Simulation summary

Formula, Symmetry, Case, Functional, Remark, Result, expt.
LiNbO3-type lithium tantalate(11-20) surface, -, 7.7 Å slab, PBEsol, -, electron affinity 3.97 eV, -
hexagonal boron phosphide (BP), P63/mmc, "2D slab, N = 5 layers", LDA, doubtful, work function φ 5.35 eV, -
SnS2, Fd-3m, "(001) surface, 7.8 Å film", PBEsol, -, electron affinity 4.96 eV, "SnS2 (2H polytype, hexagonal layered, P-3m1): electron affinity = 4.16 eV (single crystal, (001) face, 300 K, IPES and XPS secondary electron cut-off)"
rhombohedral HfTiBN, R3m, "Se dopant on a B site, doped with 25% selenium", LDA, -, DOS within ~0.4 eV of EF 0.379 states/eV per atom, -